DFT results

Formula & Symmetry & Case & Theory & Remark & Result & experimental value \\
\hline
Mo$_{2}$CoB$_{2}$ & No. 71 & - & r²SCAN & - & volumetric mass density 8.93 g cm⁻³; decomposition energy (negative if stable) -8 meV/atom; atomisation energy per atom 6.13 eV/atom; total density of states (TDOS) at E$_{F}$ 0.52 per eV per atom & - \\
CoSc$_{3}$O$_{6}$ & No. 148 & - & r²SCAN & - & modulus of rigidity (G) 87 GPa; modulus of elasticity in tension 226 GPa & - \\
Pb4Zr3TiO12 & I4mm & - & HSE06 & - & lowest E$_{f}$ (antisite pair) 0.04 eV & - \\
antiperovskite Fe$_{3}$InN (310) & No. 221 & - & r²SCAN & - & work function 4.26 eV & - \\
gadolinium orthoaluminate & No. 62 & - & r²SCAN & - & formation energy per atom -3.44 eV/atom & GdAlO3 (perovskite, Pnma): formation enthalpy -1785 kJ/mol, or -3.7001 eV/atom (298 K) \\
Ti$_{2}$CoAl$_{3}$ & No. 194 & - & r²SCAN & - & site magnetic moment (max.) 0.81 Bohr magnetons; volume magnetization μ$_{0M}$ 0.36 T; absolute DOS spin polarization at E$_{F}$ 8 %; energy change from FM to the most stable non-FM ordering 43 meV per magnetic atom & - \\
Y$_{2}$Cd$_{5}$O$_{8}$ & No. 71 & - & HSE06 & - & theoretical E$_{g}$^dir 1.72 eV & - \\
GeSb$_{7}$ (100) & No. 6 & - & r²SCAN & - & surface energy γ 0.31 J/m^2 & - \\
half-Heusler TiIrAs & - & - & r²SCAN & - & compression modulus 185 GPa & - \\
V2O5 & P3112 & - & r²SCAN & - & average volume per atom 15.0 Å³/atom & V2O5 (Pmmn): volume 12.80 Å³/atom (292 K, diffraction) \\
ThPt12 & I4/mmm & - & PBEsol & - & compression modulus 240 GPa & - \\
Mg$_{3}$ZnO$_{4}$ (01$\bar{1}$8) & No. 166 & - & r²SCAN+rVV10 & - & surface energy γ 1.21 J/m^2 & - \\
BeSnAs$_{2}$ & No. 33 & - & r²SCAN+rVV10 & - & modulus of rigidity (G) 46 GPa; modulus of elasticity in tension 114 GPa & - \\
LuAgS2 & R-3m & - & HSE06 & - & average volume per atom 25.9 Å³/atom & - \\
AlTiTeSe2Cl & P-3m1 & - & r²SCAN+D4 & - & volumetric mass density 4.21 g cm⁻³; decomposition energy (negative if stable) 14 meV/atom; total density of states (TDOS) at E$_{F}$ 0.15 per eV per atom & - \\
Y$_{4}$N$_{2}$Te$_{3}$ & No. 58 & - & r²SCANh & - & average volume per atom 25.9 Å³/atom & - \\
ScPd$_{5}$Ga$_{2}$ & No. 139 & - & r²SCAN & - & modulus of rigidity (G) 65 GPa; modulus of elasticity in tension 171 GPa & - \\
Ti$_{8}$Al$_{23}$ & No. 115 & spin-unpolarized & r²SCAN & - & volumetric mass density 3.34 g cm⁻³; atomisation energy per atom 4.23 eV/atom; total density of states (TDOS) at E$_{F}$ 0.398 per eV per atom & - \\
Li$_{2}$MgSe$_{2}$ & No. 137 & - & r²SCAN+rVV10 & - & compression modulus 41 GPa & - \\
tungsten mononitride (100) & No. 221 & - & r²SCAN & on the WN2 side of (100), O next to W, H to N & r2SCAN dissociative adsorption energy of H$_{2}$O (adjacent fragments) -0.91 eV & - \\
α-yttrium dicarbide & - & compare: mixture & LDA against the same mixture relaxed again & - & formation energy with respect to competing phases (LDA) 78 meV/atom & - \\
TiNiPd$_{2}$ & No. 194 & - & r²SCAN & - & volumetric mass density 9.65 g cm⁻³; decomposition energy (negative if stable) 42 meV/atom; atomisation energy per atom 4.94 eV/atom; total density of states (TDOS) at E$_{F}$ 0.37 per eV per atom & - \\
tetragonal AlBe$_{2}$AgS$_{4}$ & I$\bar{4}$ & (102) face & r²SCAN & - & surface energy γ 0.54 J/m^2 & - \\
copper tantalum sulfide & No. 121 & - & HSE06 & - & net magnetic moment μ 0.00 Bohr magnetons per atom & - \\